Simulation summary

r²SCAN+D3(BJ) gives ordered AlP<sub>0.25</sub>As<sub>0.75</sub> in Pmm2 (remark: doubtful) a hole mass (harmonic mean over directions) of 0.291 m_e.
GW (G0W0 from PBE) gives LaYO3 in P-3m1 (+3.6% biaxial strain in the (0001) plane) a computed band gap of 5.10 eV.
DFT (PBE) predicts that ordered Sn<sub>0.5</sub>Si<sub>0.5</sub>O<sub>2</sub> in P-42<sub>1</sub>m has a density of 5.730 g/cm³, a mean distance to the nearest neighbour of 1.846 Å, a lattice constant a of 4.525 Å, a lattice constant c of 5.966 Å and a mean distance from the Sn site to its 6 nearest neighbours of 2.059 Å.
PET-OMat-S (machine-learned potential) predicts that Ir<sub>3</sub>Co<sub>5</sub> in Cmm2 has a bulk modulus of 166 GPa.
DFT (PBEsol) predicts that ordered Hf<sub>0.25</sub>Zr<sub>0.25</sub>Ti<sub>0.5</sub>Si<sub>2</sub> in Amm2 (+2% biaxial strain in the (001) plane, other dimensions held) has a density of states within about 0.4 eV of the Fermi level of 0.295 states/eV per atom, an energy relative to the unstrained cell of 13.73 meV/atom and a mean in-plane stress, positive in tension of 6.973 GPa.
In experiments on NaZnF3 (Pnma), the volume is 11.72 Å³/atom (293 K, diffraction). DFT (r2SCAN) predicts that orthorhombic perovskite NaZnF<sub>3</sub> has a volume of 11.5 Å³/atom.
DFT (PBEsol) gives ordered Ge<sub>0.25</sub>Sn<sub>0.75</sub>O<sub>2</sub> in P2/m a density of 6.734 g/cm³, a mean distance to the nearest neighbour of 1.991 Å, a lattice constant a of 4.671 Å, a lattice constant b of 3.135 Å, a lattice constant c of 9.376 Å and a β of the conventional cell of 90.57 °.
PBE+D3(BJ) predicts that TiMoS<sub>3</sub>Se in P3m1 has a lattice constant a of 3.248 Å, a lattice constant c of 12.07 Å, a density of 4.802 g/cm³, a mean distance to the nearest neighbour of 2.429 Å, a shortest distance from Se to its first shell of neighbours of 2.546 Å and a longest distance from Se to its first shell of neighbours of 2.546 Å.
SCAN predicts that HfWSe<sub>2</sub>Te<sub>2</sub> in P3m1 has a density of states within about 0.2 eV of the Fermi level of 0.265 states/eV per atom.
DFT (LDA) gives VPtS<sub>2</sub>Se<sub>2</sub> in C2/m a density of states within about 0.2 eV of the Fermi level of 0.464 states/eV per atom, a spin polarisation near the Fermi level of 59.68 % and a largest spin moment on one atom of 1.112 μB.
Experiment gives AlTaO4 (C2/m) a volume of 11.73 Å³/atom (diffraction). MACE-MPA-0 (machine-learned potential) gives AlTaO<sub>4</sub> in P2/c a volume of 10.4 Å³/atom.
PET-OMAD-S (machine-learned potential) predicts that GeSi<sub>3</sub>C<sub>3</sub>Sn in Cm has a shear modulus (Hill average) of 89.86 GPa, a Young's modulus (Hill average) of 222.2 GPa, a Poisson's ratio (Hill average) of 0.236, a Vickers hardness (empirical estimate) of 13.57 GPa, a longitudinal speed of sound in a polycrystal of 7.491 km/s and a transverse speed of sound in a polycrystal of 4.402 km/s.
vdW-DF2 predicts that SnGeO4 in P21/c (-1% biaxial strain in the (001) plane) has an energy relative to the unstrained cell of 1.648 meV/atom and a mean in-plane stress, positive in tension of -2.216 GPa.
PBE+D3 predicts that ordered In<sub>0.75</sub>Ga<sub>0.25</sub>P in P-4m2 (-0.8% biaxial strain in the (001) plane) has an energy relative to the unstrained cell of 1.055 meV/atom and a mean in-plane stress, positive in tension of -0.768 GPa.
PET-OMat-S (machine-learned potential) gives Co<sub>5</sub>Ni<sub>2</sub>SiGe<sub>3</sub> in P-6m2 (remark: without LO-TO splitting) a top optical phonon of 383 cm-1.
DFT (PBE) gives Au4In7Sb in R3m a lattice constant a of 4.726 Å, a lattice constant c of 46.81 Å, a density of 9.425 g/cm³ and a mean distance to the nearest neighbour of 2.893 Å.
DFT (PBEsol) predicts that IrPtCo<sub>2</sub>Cu<sub>2</sub> in P3m1 (+1% uniaxial strain along [0001]) has a net moment of 0.63 μB/atom.
DFT (LDA) gives Ca<sub>2</sub>TiNbSe<sub>6</sub> in P-3m1 an energy of formation of -1.16 eV/atom.
DFT (PBEsol) gives WTiSi<sub>2</sub> in Pm (-0.8% uniaxial strain along [100]) a volume of 14.2 Å³/atom.
PBE+D3 gives Ge3Si3N8 in R3 (-1.2% uniaxial strain along [0001]) (remark: doubtful) a hole mass (harmonic mean over directions) of 1.402 m_e.
DFT (PBEsol) gives Mn<sub>3</sub>Fe<sub>3</sub>Ga<sub>2</sub> in Amm2 (+3% biaxial strain in the (010) plane) a longest distance from Mn to its first shell of neighbours of 2.717 Å and a strain normal to the (010) plane of -2.221 %.
DFT (PBE) gives CuAlTe2 in I-42d a volume of 28.1 Å³/atom.
SevenNet-0 (machine-learned potential) predicts that YSc3InN5 in R3m has a volume of 12.4 Å³/atom.
DFT (PBE) gives ordered InP<sub>0.5</sub>Sb<sub>0.5</sub> in P3m1 (remark: doubtful) a shear modulus (Hill average) of 21.92 GPa, a Young's modulus (Hill average) of 56.50 GPa, an elastic constant C11 of 74.43 GPa, an elastic constant C12 of 33.25 GPa, an elastic constant C13 of 23.27 GPa and an elastic constant C33 of 93.20 GPa.